monoclinic La4 P1 Pd1 S2 (P2/m)
functional: r²SCAN
density of states N(E) averaged over approximately E_F ± 0.2 eV: 0.580 states/eV per atom

rhombohedral Al1 B2 O6 Sr1 (R-3)
functional: WC
density of states N(E) averaged over approximately E_F ± 0.2 eV: 0.770 states/eV per atom

orthorhombic Co3 Ni2 Pt1 W2 (Pmm2), [001] axis strained by +1.5%, remaining dimensions unchanged
functional: PBEsol
density of states N(E) averaged over approximately E_F ± 0.2 eV: 0.807 states/eV per atom
strain energy per atom: 3.458 meV per atom
stress along the uniaxial loading direction (positive for tension): 5.933 GPa

hexagonal Co6 Mo1 Nb1 (P-6m2)
functional: WC
density of states N(E) averaged over approximately E_F ± 0.2 eV: 0.995 states/eV per atom

orthorhombic Ni1 Si3 Zr1 (Cmmm), under 12 GPa
functional: MS0
density of states N(E) averaged over approximately E_F ± 0.2 eV: 0.200 states/eV per atom

tetragonal Fe5 Ge1 Nb4 (P4/mmm)
functional: MS-B86bl
density of states N(E) averaged over approximately E_F ± 0.2 eV: 0.787 states/eV per atom
spin polarisation near the Fermi level: 32.09 %
maximum atom-resolved spin moment: 1.555 Bohr magnetons

Ir7Ni (Fm-3m)
functional: HSE06
density of states N(E) averaged over approximately E_F ± 0.2 eV: 0.501 states/eV per atom
spin polarisation near the Fermi level: -23.06 %
maximum atom-resolved spin moment: 1.301 Bohr magnetons

orthorhombic Cu1 P1 Pt1 Te2 (Cmc2₁), biaxially strained by +2% in the (100) plane, cell otherwise fixed
functional: OFR2
density of states N(E) averaged over approximately E_F ± 0.2 eV: 0.270 states/eV per atom

tetragonal Ba1 Ge2 Mn2 (I4/mmm)
functional: PBEsol
density of states N(E) averaged over approximately E_F ± 0.2 eV: 0.612 states/eV per atom
spin polarisation near the Fermi level: -47.69 %
maximum atom-resolved spin moment: 2.279 Bohr magnetons
magnetocrystalline anisotropy energy (positive for an easy axis): 0.321 meV per atom
magnetocrystalline anisotropy energy per unit volume (positive values favor an easy axis): 2.547 MJ/m³
atomic orbital magnetic moment (most magnetic element): 0.028 Bohr magnetons
experiment: ordered moment = 3.6 μB (for Mn, 2 K, neutron diffraction)

tetragonal Au1 Ca1 Ga3 (I4mm)
functional: r²SCAN
density of states N(E) averaged over approximately E_F ± 0.2 eV: 0.325 states/eV per atom
VRH shear modulus G: 27.54 GPa
Young's modulus (Voigt–Reuss–Hill average): 73.31 GPa
c11: 110.5 GPa
c12: 27.66 GPa
c13: 69.83 GPa

Ca2Zn7Al (P-4m2), on the lattice of Sr2Zn7Al
functional: PBEsol+SOC
density of states N(E) averaged over approximately E_F ± 0.2 eV: 0.460 states/eV per atom

rhombohedral As2 Ba1 Cu4 (R-3m), ε_biax = +1.6% in the (0001) plane
functional: r²SCAN
density of states N(E) averaged over approximately E_F ± 0.2 eV: 0.181 states/eV per atom
strain energy per atom: 4.845 meV per atom
half-trace of the in-plane stress tensor (compression negative): 2.869 GPa